DFT results

KYHfTiO6 [F-43m], external pressure of 4 GPa; GW (G0W0@HSE06); calculated smallest valence-to-conduction band gap at the same k-point: 4.366 eV
RbUO3Cl [P2_1/m], +1% strain applied along the [100] axis; SG4; calculated smallest valence-to-conduction band gap at the same k-point: 1.859 eV
MgZn2O3 [P3m1], -1.2% uniaxial strain along [11-20]; HSE06 hybrid DFT; calculated smallest valence-to-conduction band gap at the same k-point: 2.783 eV; vs measured: MgZn2O3 (alloy, P63mc): band gap 3.99 eV (film, optical transmission)
BaSrTl2I6 [R3], +1.5% strain applied along the [0001] axis; HSE06 hybrid DFT; calculated smallest valence-to-conduction band gap at the same k-point: 4.308 eV; median optical excitation energy: 6.656 eV
BeZnSn2As4 [I-4]; HSE12s; calculated smallest valence-to-conduction band gap at the same k-point: 1.219 eV
BiSbTe3, two-dimensional structure, uniaxial strain of +1% parallel to the shortest primitive vector; HSEsol; calculated smallest valence-to-conduction band gap at the same k-point: 1.399 eV
Mg3CdSn2O6 [P4mm]; HSEsol; calculated smallest valence-to-conduction band gap at the same k-point: 2.101 eV
Ca3SnF2 [Cmcm], external pressure of 1.5 GPa; HSE06 hybrid DFT; calculated smallest valence-to-conduction band gap at the same k-point: 1.528 eV
β-Ga2Se3 [Cc], -1% uniaxial strain along [001]; HSEsol; calculated smallest valence-to-conduction band gap at the same k-point: 2.001 eV; vs measured: unstrained Ga2Se3 (β, Cc): band gap 1.98 eV (300 K, electrical)
MgHg2ZnSe4 [R3m], on the lattice of MgHg2ZnS4; HSE06 hybrid DFT; calculated smallest valence-to-conduction band gap at the same k-point: 1.338 eV
CF2O3S2 [P3_121]; HSE06+D3(BJ); calculated smallest valence-to-conduction band gap at the same k-point: 4.203 eV
Mg3Cd2HgTe6 [Cm], +3% strain applied along the [100] axis; HSE06 hybrid DFT; calculated smallest valence-to-conduction band gap at the same k-point: 1.719 eV; elastic strain energy: 3.664 meV per atom; σ (uniaxial, tension positive): 1.175 GPa
InGeS3 [C2/m], external pressure of 1 GPa; rev-vdW-DF2; calculated smallest valence-to-conduction band gap at the same k-point: 0.841 eV
C6H4F8N2O6 [P-1], under biaxial strain of +1.6% in the (100) plane; GW (G0W0@HSE06); calculated smallest valence-to-conduction band gap at the same k-point: 9.791 eV
Mg2GeO4 (magnesium orthogermanate) [I-42d], under biaxial strain of -3% in the (001) plane; HSE06 hybrid DFT; calculated smallest valence-to-conduction band gap at the same k-point: 5.192 eV; elastic strain energy: 8.551 meV per atom; mean in-plane stress (negative in compression): -3.466 GPa; vs measured: Mg2GeO4 (spinel, Fd-3m): optical gap 5.1 eV (film, spectroscopic ellipsometry)
ZnTa2O6 (zinc tantalate) [C2]; MN12-SX; calculated smallest valence-to-conduction band gap at the same k-point: 5.843 eV; vs measured: ZnTa2O6 (Pbcn): band gap 4.36 eV
NaLa2TaO6 [P2_1/c], under biaxial strain of -1% in the (001) plane; r2SCAN meta-GGA; calculated smallest valence-to-conduction band gap at the same k-point: 4.659 eV
CSe2 [P42/mnm], at 2 GPa; HSE06 hybrid DFT; calculated smallest valence-to-conduction band gap at the same k-point: 2.400 eV
Ag6SeO6 [R-3]; HSE06 hybrid DFT (remark: doubtful: it relaxed to a cell whose proportions differ from the given one's by over 8%); calculated smallest valence-to-conduction band gap at the same k-point: 1.400 eV
C2H2N2O [Pnma], external pressure of 4 GPa; evGW0@r2SCAN; calculated smallest valence-to-conduction band gap at the same k-point: 7.207 eV
NaCaHfNbO6 [F-43m], constrained to the NaSrHfNbO6 lattice; DFT (PBEsol); calculated smallest valence-to-conduction band gap at the same k-point: 2.478 eV
CdTe [P42/mnm], +1.12% shear strain between [001] and [110]; HSE06 hybrid DFT; calculated smallest valence-to-conduction band gap at the same k-point: 1.625 eV; hole effective mass (harmonic mean over directions): 0.315 m₀; elastic strain energy: 0.161 meV per atom; shear stress component: 0.123 GPa; vs measured: unstrained CdTe (F-43m): band gap 1.4 eV (298 K, direct); unstrained CdTe (zincblende, F-43m): hole mass 0.66 m_e
CaZrSeO6 [P312], +0.8% biaxial strain in the (11-20) plane; SCAN+rVV10; calculated smallest valence-to-conduction band gap at the same k-point: 2.722 eV
Ba2CdSe2F2 [P-4m2], under +1.2% shear between [100] and [001]; HSE06 hybrid DFT; calculated smallest valence-to-conduction band gap at the same k-point: 2.893 eV; median optical excitation energy: 6.701 eV; elastic strain energy: 0.326 meV per atom; shear stress component: 0.351 GPa
Rb2SiH6 [Fm-3m], under biaxial strain of -1% in the (111) plane; HSE06 hybrid DFT; calculated smallest valence-to-conduction band gap at the same k-point: 3.600 eV; hole effective mass (harmonic mean over directions): 1.426 m₀; elastic strain energy: 0.418 meV per atom; mean in-plane stress (negative in compression): -0.355 GPa
C24H16S2 [P2_1/c], external pressure of 1.5 GPa; optB88-vdW; calculated smallest valence-to-conduction band gap at the same k-point: 1.792 eV
SiH4 (silane) [C2/c], external pressure of 2 GPa; GW (G0W0@HSE06); calculated smallest valence-to-conduction band gap at the same k-point: 9.064 eV
InGa4P3Sb2 [Imm2]; HSE06 hybrid DFT; calculated smallest valence-to-conduction band gap at the same k-point: 0.762 eV
Ga2Se2S [Cm], on the lattice of Sb2Se2S; sX-LDA (remark: doubtful: a control may not isolate what it is meant to, or may not be quite as described); calculated smallest valence-to-conduction band gap at the same k-point: 0.834 eV; hole effective mass (harmonic mean over directions): 0.617 m₀
tetragonal beta-bismuth oxide, under biaxial strain of -1% in the (001) plane; r2SCAN meta-GGA; calculated smallest valence-to-conduction band gap at the same k-point: 2.016 eV; vs measured: unstrained Bi2O3 (β, tetragonal, P-421c): band gap 2.58 eV
Hf3PtS8 [P-3m1]; N12-SX; calculated smallest valence-to-conduction band gap at the same k-point: 2.333 eV; hole effective mass (harmonic mean over directions): 1.270 m₀
ordered In0.5Ga0.5P [P3m1], under biaxial strain of +3% in the (0001) plane; HSE06 hybrid DFT; calculated smallest valence-to-conduction band gap at the same k-point: 0.978 eV; hole effective mass (harmonic mean over directions): 0.249 m₀; vs measured: unstrained In0.5Ga0.5P (alloy, F-43m): band gap 1.98 eV